Calculated properties

At the vdW-DF-cx level, rhombohedral BaTiO3 [R3m] shows an atomic volume of 12.8 Å³/atom. When it is measured, the volume is 12.85 Å³/atom (diffraction).
At the LDA level, ordered AlP₀.₂₅As₀.₇₅ [Cm, #8] (on the lattice of Ga4PAs3) (remark: doubtful) shows a conduction-band effective mass of 0.33 m_e.